Task: estimate the DFT (PBE) result for CdZnSeTe in R3m (-1.2% (10-10) biaxial strain) (remark: without LO-TO splitting).
Answer: ω_max(Γ) 202 1/cm

Task: estimate the DFT (PBEsol) result for ordered Hf0.5Ti0.5B2 in P6/mmm (remark: without LO-TO splitting).
Answer: ω_max(Γ) 867 1/cm

Task: estimate the MACE-MPA-0 (machine-learned potential) result for copper(I) gallium oxide in P4/mmm (remark: without LO-TO splitting).
Answer: ω_max(Γ) 475 1/cm
When CuGaO2 (rhombohedral delafossite, R-3m) is measured, the highest zone-centre phonon is 729 cm⁻¹ (Raman spectroscopy).

Q: What does DFT (PBEsol) give for a sheet of bismuth tellurium chloride (remark: without LO-TO splitting)?
A: The ω_max(Γ) is 192 1/cm.

Task: estimate the AM05 result for CsCl-type SiRu in Pm-3m (remark: without LO-TO splitting).
Answer: ω_max(Γ) 252 1/cm

Q: What does DFT (PBE) give for hafnium(IV) oxide in P42/mnm (using the VO2 cell parameters) (remark: without LO-TO splitting)?
A: The ω_max(Γ) is 1089 1/cm.
Experimentally, unstrained HfO2 (monoclinic, P21/c) has a highest zone-centre phonon of 774 cm⁻¹ (highest Raman-active mode, Raman spectroscopy).

Task: estimate the DFT (PBEsol) result for hcp lanthanum metal (-0.8% (0001) biaxial strain) (remark: without LO-TO splitting).
Answer: ω_max(Γ) 82 1/cm

Q: What does MACE-MPA-0 (machine-learned potential) give for lithium hydride in Fm-3m (-3% strain applied along the [110] axis) (remark: without LO-TO splitting)?
A: The ω_max(Γ) is 729 1/cm.
Measurements on unstrained LiH (Fm-3m) find a highest zone-centre phonon of 592.4 cm⁻¹.

Task: estimate the DFT-LDA result for Ni2AgSn in Fm-3m (remark: without LO-TO splitting).
Answer: ω_max(Γ) 215 1/cm

Task: estimate the DFT (PBEsol) result for fluorite-type tin(IV) oxide (remark: without LO-TO splitting).
Answer: ω_max(Γ) 522 1/cm
As measured, SnO2 (rutile, P42/mnm) has a highest zone-centre phonon of 777 cm⁻¹ (single crystal, B2g mode).

Task: estimate the GFN1-xTB (tight binding) result for rock salt titanium(III) nitride (remark: without LO-TO splitting).
Answer: ω_max(Γ) 283 1/cm

Task: estimate the MACE-MPA-0 (machine-learned potential) result for InY2AlN4 in P-4m2 (remark: without LO-TO splitting).
Answer: ω_max(Γ) 673 1/cm

Task: estimate the GFN1-xTB (tight binding) result for Bi5GaSe4Te5 in P3m1 (remark: without LO-TO splitting).
Answer: ω_max(Γ) 219 1/cm

Q: What does r2SCAN meta-GGA give for a sheet of PbSe (+0.5% uniaxial strain in its plane, at right angles to a shortest lattice vector) (remark: without LO-TO splitting)?
A: The ω_max(Γ) is 179 1/cm.

Q: What does Stillinger-Weber (force field) give for Hg5Se4Te in Imm2 (remark: without LO-TO splitting)?
A: The ω_max(Γ) is 214 1/cm.

Task: estimate the DFT (PBEsol) result for InRu in Pm-3m (remark: without LO-TO splitting).
Answer: ω_max(Γ) 203 1/cm

Q: What does DFT-LDA give for CdZnO2 in P3m1 (remark: without LO-TO splitting)?
A: The ω_max(Γ) is 581 1/cm.

Task: estimate the PET-OMat-S (machine-learned potential) result for Ge2Y2Te5 in P-3m1 (remark: without LO-TO splitting).
Answer: ω_max(Γ) 189 1/cm

Q: What does DFT (PBE) give for Zn2SSe in P-4m2 (remark: without LO-TO splitting)?
A: The ω_max(Γ) is 270 1/cm.

Q: What does PBE+D3(BJ) give for HfTiCl8 in P2 (+3% uniaxial strain along [001]) (remark: without LO-TO splitting)?
A: The ω_max(Γ) is 440 1/cm.

Task: estimate the PW91 result for ordered Hf0.5Zr0.5O2 in Cmmm (remark: without LO-TO splitting).
Answer: ω_max(Γ) 765 1/cm

Task: estimate the PET-MAD-S 1.6 (machine-learned potential) result for Ta3WC4 in R-3m (remark: without LO-TO splitting).
Answer: ω_max(Γ) 647 1/cm

Q: What does DFT-LDA give for Sc2Ge2Se5 in P-3m1 (remark: without LO-TO splitting)?
A: The ω_max(Γ) is 287 1/cm.

Task: estimate the r2SCAN meta-GGA result for Cd2Cl3Br in P-6m2 (remark: without LO-TO splitting).
Answer: ω_max(Γ) 296 1/cm